Volume, by material and method

C6H8B2O4 (P-1)
- calculated, PET-MAD-S 1.6+D3(BJ) (machine-learned potential): 8.764 Å³/atom
- calculated, SevenNet-l3i5+D3(BJ) (machine-learned potential): 8.298 Å³/atom
- calculated, r2SCAN+rVV10: 8.59 Å³/atom
- calculated, rVV10: 8.859 Å³/atom
- calculated, r2SCAN+D3(BJ): 8.709 Å³/atom
- experiment: 9.30 Å³/atom (293 K, diffraction)

Mn-cordierite (Mn2Al4Si5O18)
- calculated, r2SCAN+U: 13.85 Å³/atom
- experiment: 13.19 Å³/atom (diffraction)

Nd2Re3Si5 (P4/mnc)
- calculated, DFT (r2SCAN): 17.27 Å³/atom
- experiment: 17.10 Å³/atom (diffraction)

cubic SrF2 (Fm-3m)
- calculated, hybrid DFT (HSE06): 16.35 Å³/atom
- calculated, MACE-MPA-0 (machine-learned potential): 16.97 Å³/atom
- calculated, DFT (LDA): 15.14 Å³/atom
- calculated, rVV10: 16.47 Å³/atom
- calculated, PBE0: 16.32 Å³/atom
- experiment: 15.54 Å³/atom (diffraction)
- experiment: 16.26 Å³/atom (diffraction)

greigite (Fe3S4) (Fd-3m)
- calculated, r2SCAN+rVV10: 17.06 Å³/atom
- calculated, DFT (r2SCAN): 17.3 Å³/atom
- experiment: 17.20 Å³/atom (diffraction)

half-Heusler MgAuSn (F-43m)
- calculated, DFT (r2SCAN): 22.25 Å³/atom
- calculated, PBE+D3(BJ): 22.47 Å³/atom
- calculated, DFT (LDA): 21.37 Å³/atom
- calculated, DFT (PBE): 22.99 Å³/atom
- calculated, DFT (PBEsol): 22.04 Å³/atom
- experiment: 21.95 Å³/atom (diffraction)

C11H7O3Re (P-1)
- calculated, r2SCAN+rVV10: 10.8 Å³/atom
- experiment: 11.49 Å³/atom (150 K, diffraction)

C5H7N3OS2 (P-1)
- calculated, r2SCAN+rVV10: 10.2 Å³/atom
- experiment: 10.95 Å³/atom (293 K, diffraction)